Simulation summary

ScTi3Ag4 (I4mm) / GGA-PBEsol / cell volume per atom 17 Å³/atom
alpha-silicon nitride, +3% biaxial strain parallel to (112̄0) / PET-OMat-S (machine-learned potential) / cell volume per atom 11 Å³/atom; vs experimental value: unstrained Si3N4 (P31c): volume = 10.49 Å³/atom (diffraction)
BaSr₂O₃ (Immm) / GGA-PBEsol / Debye temperature (elastic) 378.9 K
HgCd₄SSe₄ (R3m), at the lattice parameters of HgZn₄SSe₄ / LDA (remark: doubtful: the gap is so narrow that the bands may be crossed or inverted) / computed E_gap 0.1 eV